Computed values

1. orthorhombic TiCoGe (Pnma, No. 62): r2SCAN+rVV10 volume 13.5 Å³/atom
2. monoclinic Na2AlGaP2H2 (Cm, No. 8): r2SCAN meta-GGA volume 17.1 Å³/atom
3. Ba2Ca2Ag4TeS3F4 (I4mm): SevenNet-l3i5 (machine-learned potential) volume 20.8 Å³/atom
4. CsK2InF4 (Cm): DFT (PBEsol) volume 22.2 Å³/atom
5. trigonal BaCaAu2As2 (P-3m1, No. 164): MACE-MPA-0 (machine-learned potential) volume 25.4 Å³/atom
6. monoclinic Y6AsSe5 (C2/m, No. 12): DFT (PBEsol) volume 23.2 Å³/atom
7. TaRu2 (Fd-3m): DFT (PBEsol) volume 15.1 Å³/atom
8. orthorhombic Sn3Si2 (Imma, No. 74): HSE06 hybrid DFT volume 28.4 Å³/atom
9. monoclinic SrY3Pd4 (Cm, No. 8): DFT (PBEsol) (remark: doubtful: it relaxed to a cell whose proportions differ from the given one's by over 8%) volume 22.5 Å³/atom
10. monoclinic Sr3NiAg (C2/m, No. 12): DFT (PBEsol) volume 33.3 Å³/atom
11. tetragonal Sc2Ru4GaIn (P4/mmm, No. 123): r2SCAN meta-GGA volume 15.7 Å³/atom
12. Pd6CuZn2 (Fmmm): DFT (PBEsol) volume 13.8 Å³/atom
13. tetragonal CdZnSiGeAs4 (I-4, No. 82): sX-LDA volume 22.6 Å³/atom
14. monoclinic Fe10Co12AlIn (C2/m, No. 12): r2SCAN meta-GGA volume 11.8 Å³/atom
15. SnTaO3 (C2): MACE-MPA-0 (machine-learned potential) volume 17.7 Å³/atom; vs lab value: SnTaO3 (Pm-3m): volume 11.68 Å³/atom (diffraction)
16. monoclinic Zr3Ga7 (C2/m, No. 12): r2SCAN meta-GGA volume 17.5 Å³/atom
17. La2Cu4GeP3 (P-4m2): MACE-MPA-0 (machine-learned potential) volume 17.2 Å³/atom
18. tetragonal Ti4VGa5 (P4/mmm, No. 123): SevenNet-0 (machine-learned potential) volume 15.3 Å³/atom
19. RhNiGe (F-43m): DFT (PBEsol) volume 14.2 Å³/atom
20. MgCdZnS3 (Imm2): HSE06 hybrid DFT volume 22.6 Å³/atom
21. rhombohedral AsAgSe2 (R-3m, No. 166): r2SCAN meta-GGA volume 21.4 Å³/atom; vs lab value: volume 22.54 Å³/atom (diffraction)
22. hexagonal Zr12C6As2PSe3 (P-62m, No. 189): DFT (PBEsol) volume 15.9 Å³/atom
23. orthorhombic RuCoNiCu2Al5 (Amm2, No. 38): DFT (PBEsol) volume 12.4 Å³/atom
24. TaSb (P213): r2SCAN+SOC volume 19.9 Å³/atom